DFT results

compound & space group & case & observed & functional & remark & mean atomic volume [Å³/atom] \\
\hline
Mg2C3 & C2/m & - & - & r2SCAN meta-GGA & - & 10.8 \\
CGa2NSc4 & P-3m1, no. 164 & - & - & PET-MAD-S 1.6 (machine-learned potential) & - & 16.4 \\
Ga2B5N6P & R3m & - & - & MS-B86bl & - & 8.3 \\
Br3INb2O2 & P1, no. 1 & +3% uniaxial deformation along [010] & - & CHGNet 0.3.0+D3(BJ) (machine-learned potential) & doubtful: it relaxed to a cell whose proportions differ from the given one's by over 8% & 23.5 \\
Ba2N6TaV & Amm2, no. 38 & - & - & BEEF-vdW & - & 17.1 \\
Pb3S4Sn & R-3m, no. 166 & -1.2% (0001) biaxial strain & - & DFT (PBEsol) & - & 24.9 \\
Cu8Ga & I4/mmm, no. 139 & - & - & PET-OMat-S (machine-learned potential) & - & 12.1 \\
Co2GaGe & Fm-3m, no. 225 & - & - & HSEsol & - & 11.5 \\
cadmium telluride & - & -1.6% uniaxial deformation along [110] & unstrained CdTe (F-43m): volume = 34.01 Å³/atom (diffraction) & DFT-LDA & - & 33.0 \\
MgAg2TiSe4 & I-4 & - & - & SevenNet-0+D3(BJ) (machine-learned potential) & - & 25.9 \\
O2RbSc & R-3m, no. 166 & - & O2RbSc (P63/mmc): volume = 14.63 Å³/atom (diffraction) & SevenNet-l3i5 (machine-learned potential) & - & 15.1 \\
AlBiO4 & Cmmm & - & - & LAK & - & 11.4 \\
Hf2ZrSeTe5 & P3m1 & - & - & SCAN+rVV10 & - & 29.8 \\
BiK2Na & P63/mmc, no. 194 & -1% (0001) biaxial strain & - & DFT (PBEsol) & - & 38.2 \\
GaPd2Zr & Fm-3m, no. 225 & - & - & MS-B86bl & - & 16.4 \\
HfO8TiZr2 & C222, no. 21 & - & - & PET-OMAD-S (machine-learned potential) & - & 13.4 \\
PtSSn & Pca21, no. 29 & - & - & PET-MAD-S 1.6 (machine-learned potential) & - & 19.5 \\
Ir2ZnZr & P4/mmm, no. 123 & +1.5% (110) biaxial strain & - & HSE06 hybrid DFT & - & 15.7 \\
AlGaN2 & Pmm2, no. 25 & - & - & DFT (PBEsol) & - & 10.9 \\
F2Fe2OPb2S2 & I4/mmm, no. 139 & at p = 6 GPa & - & PET-OMat-S (machine-learned potential) & - & 16.0 \\
GeNb2SiTa2 & P4mm, no. 99 & - & - & HISS+SOC & - & 16.5 \\
Al2Ga2N3P & Cm & - & - & r2SCAN meta-GGA & - & 12.9 \\
Co2Mg3NiPt6 & C2/m, no. 12 & - & - & HSE06 hybrid DFT & doubtful: the cell isn't fully relaxed & 14.6 \\
BiIn2SbSe4 & P2/m, no. 10 & - & - & DFT (PBEsol) & - & 26.7 \\
GaPdY2 & P4/mmm, no. 123 & - & - & r2SCAN meta-GGA & - & 22.1 \\
Sn3CSi6 & Cm & - & - & DFT (PBEsol) & - & 21.5 \\
SSeTe2Zn4 & Cm, no. 8 & +3% uniaxial deformation along [010] & - & Stillinger-Weber (force field) & - & 25.2 \\
indium & I4/mmm, no. 139 & +2% uniaxial deformation along [001] & unstrained In (I4/mmm): volume = 26.14 Å³/atom (diffraction) & r²SCAN+SOC & - & 26.3 \\
β-magnesium arsenide & P-3m1, no. 164 & - & Mg3As2 (Pn-3m): volume = 22.70 Å³/atom (diffraction) & DFT-LDA & - & 20.4 \\
silicon disulfide & P42/nmc, no. 137 & - & SiS2 (I-42d): volume = 21.34 Å³/atom (diffraction) & rev-vdW-DF2 & - & 20.9 \\
h-ditungsten trinitride & - & - & - & optPBE-vdW & - & 11.7 \\
BIn2N4Sc & C2/m, no. 12 & - & - & DFT (PBEsol) & - & 10.8 \\